First-principles data

WC gives Ga3In3P2Sb4 (space group Cm) a calculated band gap of 0.0 eV.
r²SCAN+D3(BJ) predicts that Ga2S2Te (space group R-3m, #166) has a volume of 21 Å³ per atom.
r²SCAN predicts that barium strontium yttrium oxide (BaSrY2O5) (space group P-1, #2) (biaxially strained by +1.5% in the (001) plane) has a longest distance from Y to its first shell of neighbours of 2.463 Å and a strain normal to the (001) plane of -1.440 %.
optB88-vdW gives NaCl-type SrO a shear modulus (Hill average) of 65.03 GPa, a Young's modulus (Hill average) of 159.8 GPa, a Poisson's ratio (Hill average) of 0.229, a longitudinal speed of sound in a polycrystal of 6.080 km/s, a transverse speed of sound in a polycrystal of 3.606 km/s and an elastic Debye temperature of 460.6 K. When it is measured, the shear modulus is 58.72 GPa (rock salt, single crystal, 300 K, Hill average from single-crystal constants, ultrasonic pulse), the Young's modulus is 143 GPa (cubic, polycrystal, 293 K, isotropic average from single-crystal data), the Poisson's ratio is 0.212 (rock salt, single crystal, 300 K, Hill average from single-crystal constants, ultrasonic pulse), the longitudinal speed of sound is 5.674 km/s (rock salt, single crystal, 300 K, Hill average from single-crystal constants, ultrasonic pulse), the transverse speed of sound is 3.423 km/s (rock salt, single crystal, 298 K, Hill average from single-crystal constants, ultrasonic pulse) and the Debye temperature is 438.1 K (rock salt, 298 K, from elastic constants, Hill average of single-crystal elastic constants, ultrasonic pulse).
DFT-LDA gives L12 TiPd3 (remark: without LO-TO splitting) a top optical phonon of 227 cm⁻¹.
MACE-MPA-0+D3(BJ) (machine-learned potential) gives S (space group P3221) (+3% biaxial strain in the (11-20) plane) an energy relative to the unstrained cell of 6.870 meV/atom and a mean in-plane stress, positive in tension of 1.360 GPa.
MACE-MPA-0 (machine-learned potential) gives intermetallic SrCoHgGa2 (space group P4/mmm, #123) (remark: without LO-TO splitting) a top optical phonon of 296 cm⁻¹.
GGA-PBEsol gives potassium cadmium arsenide (K4CdAs2) (space group R-3m, #166) a hole mass (harmonic mean over directions) of 1.884 m_e, a shear modulus (Hill average) of 7.81 GPa, a Young's modulus (Hill average) of 20.12 GPa, an elastic constant C11 of 28.53 GPa and an elastic constant C12 of 9.21 GPa.
r²SCAN predicts that Sn3SeTe2 (space group I4/mmm, #139) has a lowest optical phonon at the zone centre (negative if imaginary) of -75.70 cm⁻¹.
AM05 gives bismuth thallium fluoride (BiTlF6) (space group Fm-3m, #225) (+1.2% axial strain in the [001] direction) a calculated band gap of 2.0 eV.
HISS+SOC predicts that intermetallic LaAu2Li2 (space group I4/mmm, #139) (biaxially strained by -1.6% in the (001) plane) has a calculated band gap of 0.0 eV.
GGA-PBEsol predicts that monoclinic CaGe2O5 has a mean electron mass of 0.34 electron masses.
evGW0@r²SCAN gives magnesium zinc oxide (MgZn2O3) (space group P3m1, #156) (-1.2% axial strain in the [11-20] direction) a calculated band gap of 3.4 eV. Experiment gives MgZn2O3 (alloy, P63mc) a band gap of 3.99 eV (film, optical transmission).
rVV10 predicts that C16H24Cl4CuN2 (space group C2) has a net moment of 0.0 μB per atom.
r²SCAN gives Ag4In3 (space group I4/mmm) (at 5 GPa) (remark: doubtful) a density of states within about 0.2 eV of the Fermi level of 0.253 states/eV per atom.
r²SCAN predicts that Ga4SnSb2Te (space group Fmm2, #42) has a lattice constant a of 8.726 Å, a lattice constant b of 26.11 Å, a lattice constant c of 12.39 Å, a density of 5.425 g/cm³, a mean distance to the nearest neighbour of 2.641 Å and a shortest distance from Sn to its first shell of neighbours of 2.600 Å.